Simulation summary

compound, symmetry, case, theory, result, lab value
cooperite (platinum(II) sulfide), -, -, DFT (PBEsol), elastic tensor component C33 329.0 GPa; elastic tensor component C44 28.27 GPa; Voigt-Reuss-Hill Poisson ratio ν_VRH 0.395; longitudinal wave speed cL in a polycrystal 4.350 km/s; isotropic aggregate VS 1.809 km/s; ΘD (elastic) 231.4 K, -
hexagonal lanthanum oxide, "P-3m1, No. 164", external pressure of 2 GPa, DFT (PBEsol), elastic tensor component C33 138.5 GPa; elastic tensor component C44 69.52 GPa; Voigt-Reuss-Hill Poisson ratio ν_VRH 0.340; longitudinal wave speed cL in a polycrystal 5.324 km/s; isotropic aggregate VS 2.624 km/s; ΘD (elastic) 350.0 K, La2O3 (P-3m1) at ambient pressure: Debye temperature = 433 K
MgTiS3, R-3, -, DFT (PBEsol), elastic tensor component C33 122.0 GPa; elastic tensor component C44 32.54 GPa; Voigt-Reuss-Hill Poisson ratio ν_VRH 0.309; longitudinal wave speed cL in a polycrystal 6.467 km/s; isotropic aggregate VS 3.397 km/s; ΘD (elastic) 426.1 K, -
Zr2MoC2N, "P3m1, No. 156", -, DFT (PBEsol), "elastic tensor component C33 468.2 GPa; elastic tensor component C44 195.1 GPa; intraband plasma frequency ωp (isotropic average) 3.442 eV; free-carrier plasma energy in the ab plane 3.633 eV; bare c-axis plasma frequency ωp,c 3.023 eV; direction-averaged ρλ 16.55 10⁻¹⁶ Ω m²", -
sodium indate, "R-3m, No. 166", biaxially strained by +2.4% in the (0001) plane, DFT (PBEsol), elastic tensor component C33 126.7 GPa; elastic tensor component C44 42.69 GPa; energy difference ΔE with respect to the unstrained lattice 11.04 meV per atom; mean biaxial stress (tension positive) 6.041 GPa; Voigt-Reuss-Hill Poisson ratio ν_VRH 0.240; longitudinal wave speed cL in a polycrystal 5.342 km/s, -
TiZrHfN3, "I4mm, No. 107", -, DFT (PBEsol), "elastic tensor component C33 548.1 GPa; elastic tensor component C44 130.1 GPa; intraband plasma frequency ωp (isotropic average) 7.010 eV; free-carrier plasma energy in the ab plane 8.006 eV; bare c-axis plasma frequency ωp,c 4.386 eV; direction-averaged ρλ 7.979 10⁻¹⁶ Ω m²", -
Ga3RhLa, "I4mm, No. 107", -, r2SCAN meta-GGA, "elastic tensor component C33 143.9 GPa; elastic tensor component C44 35.51 GPa; intraband plasma frequency ωp (isotropic average) 4.956 eV; free-carrier plasma energy in the ab plane 5.353 eV; bare c-axis plasma frequency ωp,c 4.049 eV; direction-averaged ρλ 11.99 10⁻¹⁶ Ω m²", -
In2NAs, "P-4m2, No. 115", -, DFT (PBEsol), elastic tensor component C33 105.0 GPa; elastic tensor component C44 33.87 GPa; Voigt-Reuss-Hill Poisson ratio ν_VRH 0.355; HV (empirical estimate) 4.011 GPa; longitudinal wave speed cL in a polycrystal 4.350 km/s; isotropic aggregate VS 2.061 km/s, -
CuAu-ordered Ga2PAs, P-4m2, +1.5% biaxial strain in the (001) plane, DFT (PBEsol), elastic tensor component C33 110.8 GPa; elastic tensor component C44 60.06 GPa; energy difference ΔE with respect to the unstrained lattice 3.290 meV per atom; mean biaxial stress (tension positive) 1.806 GPa; Voigt-Reuss-Hill Poisson ratio ν_VRH 0.232; longitudinal wave speed cL in a polycrystal 5.348 km/s, -
WTiC, "I-4m2, No. 119", -, DFT (PBEsol), "elastic tensor component C33 307.1 GPa; elastic tensor component C44 99.95 GPa; intraband plasma frequency ωp (isotropic average) 3.190 eV; free-carrier plasma energy in the ab plane 3.325 eV; bare c-axis plasma frequency ωp,c 2.900 eV; direction-averaged ρλ 15.12 10⁻¹⁶ Ω m²", -
GaInN2, "R3m, No. 160", -, DFT (PBEsol), elastic tensor component C33 318.2 GPa; elastic tensor component C44 59.16 GPa; Voigt-Reuss-Hill Poisson ratio ν_VRH 0.304; HV (empirical estimate) 10.57 GPa; longitudinal wave speed cL in a polycrystal 6.133 km/s; isotropic aggregate VS 3.256 km/s, -
CuAu-ordered AlGaN2, -, -, DFT (PBEsol), elastic tensor component C33 274.4 GPa; elastic tensor component C44 162.0 GPa; Voigt-Reuss-Hill Poisson ratio ν_VRH 0.259; HV (empirical estimate) 16.83 GPa; longitudinal wave speed cL in a polycrystal 8.507 km/s; isotropic aggregate VS 4.849 km/s, -
LuTlS2, "R-3m, No. 166", -, DFT (PBEsol), elastic tensor component C33 99.91 GPa; elastic tensor component C44 32.40 GPa; Voigt-Reuss-Hill Poisson ratio ν_VRH 0.255; longitudinal wave speed cL in a polycrystal 3.530 km/s; isotropic aggregate VS 2.024 km/s; ΘD (elastic) 232.0 K, -
AlBNAs, R3m, -, DFT (PBEsol), elastic tensor component C33 351.1 GPa; elastic tensor component C44 71.38 GPa; Voigt-Reuss-Hill Poisson ratio ν_VRH 0.222; longitudinal wave speed cL in a polycrystal 8.268 km/s; isotropic aggregate VS 4.942 km/s; ΘD (elastic) 704.5 K, -
matlockite-type BaFI, P4/nmm, -, DFT (PBEsol), elastic tensor component C33 34.93 GPa; elastic tensor component C44 21.39 GPa; Voigt-Reuss-Hill Poisson ratio ν_VRH 0.284; longitudinal wave speed cL in a polycrystal 3.172 km/s; isotropic aggregate VS 1.743 km/s; ΘD (elastic) 190.5 K, "C33 = 31.9 GPa (sound velocities), C44 = 19.2 GPa (sound velocities)"
MoCoSi4, "P4/mmm, No. 123", -, DFT (PBEsol), "elastic tensor component C33 504.4 GPa; elastic tensor component C44 126.5 GPa; intraband plasma frequency ωp (isotropic average) 4.035 eV; free-carrier plasma energy in the ab plane 4.384 eV; bare c-axis plasma frequency ωp,c 3.224 eV; direction-averaged ρλ 19.57 10⁻¹⁶ Ω m²", -